Computed values

1. Li5C16F3 in P321: DFT (r2SCAN) average volume per atom 9 Å³/atom
2. Ba3Au4Al4 in Immm: DFT (r2SCAN) average volume per atom 26 Å³/atom
3. cubic dicopper telluride: r²SCAN+rVV10 average volume per atom 19 Å³/atom
4. silver metaniobate in R-3: DFT (r2SCAN) average volume per atom 14 Å³/atom; vs lab value: AgNbO3 (Pbcm): volume = 12.15 Å³/atom (292 K, diffraction)